Calculated properties

Task: estimate the r²SCAN result for Cs2AgScI6 (space group I4/m).
Answer: K0 20 GPa

Q: What does r²SCAN+rVV10 give for orthorhombic BeSiN2 (space group Pna21)?
A: The K0 is 238 GPa.

Q: What does r²SCAN give for Ca2ZnGa (space group Fm-3m)?
A: The K0 is 40 GPa.

Q: What does r²SCAN+U give for V5O12 (space group P21/c)?
A: The K0 is 48 GPa.

Task: estimate the r²SCAN result for LiTa2N3 (space group P3112).
Answer: K0 277 GPa

Q: What does r²SCAN+rVV10 give for Cd31RhTe24Se8 (space group Cmm2)?
A: The K0 is 45 GPa.

Task: estimate the r²SCAN+rVV10 result for Cu2HgSiSe3S (space group Cm).
Answer: K0 73 GPa

Q: What does r²SCAN+U give for Ca3VO4 (space group I4/mmm)?
A: The K0 is 127 GPa.

Q: What does r²SCAN+rVV10 give for BaSc2Ge2 (space group I4/mmm)?
A: The K0 is 31 GPa.

Task: estimate the r²SCAN+rVV10 result for copper aluminum ditelluride (space group Pca21).
Answer: K0 32 GPa

Q: What does r²SCAN give for Ga33O47 (space group Pm)?
A: The K0 is 156 GPa.

Task: estimate the PBEsol result for CaNiGa (space group P4/nmm).
Answer: K0 53 GPa

Q: What does r²SCAN give for NaCd3O4 (space group Cmmm)?
A: The K0 is 118 GPa.

Q: What does r²SCAN give for BeAl2SnN4 (space group Cm)?
A: The K0 is 187 GPa.

Task: estimate the r²SCAN result for orthorhombic iron tetraboride.
Answer: K0 283 GPa
Experiment gives it a bulk modulus of 252 GPa (orthorhombic Pnnm, 300 K, single crystal X-ray diffraction in diamond anvil cell).

Task: estimate the r²SCAN+rVV10 result for Ba4AcAsS4 (space group I4/m).
Answer: K0 49 GPa

Q: What does r²SCAN give for BaCu2O(AsO4) (space group P212121)?
A: The K0 is 66 GPa.

Q: What does r²SCAN give for Li2HfZrCo2Si2 (space group P-4m2)?
A: The K0 is 154 GPa.

Task: estimate the r²SCAN+rVV10 result for rhodium monotelluride (space group P21/c).
Answer: K0 118 GPa

Task: estimate the r²SCAN result for VRuSi (space group Pnma).
Answer: K0 202 GPa

Task: estimate the PBEsol result for V2TcSi (space group F-43m).
Answer: K0 244 GPa

Task: estimate the r²SCAN result for SrB2S4 (space group R-3).
Answer: K0 29 GPa

Q: What does PBEsol give for Ti3As3Te (space group I-43m)?
A: The K0 is 89 GPa.

Q: What does r²SCAN give for Er2ZnSe4 (space group R-3m)?
A: The K0 is 61 GPa.